Computed values

Mo(110) slab, film 8.9 angstroms in thickness
functional: GGA-PBE
E_vac − EF: 4.6 eV
measured: work function = 4.95 eV ((110) face)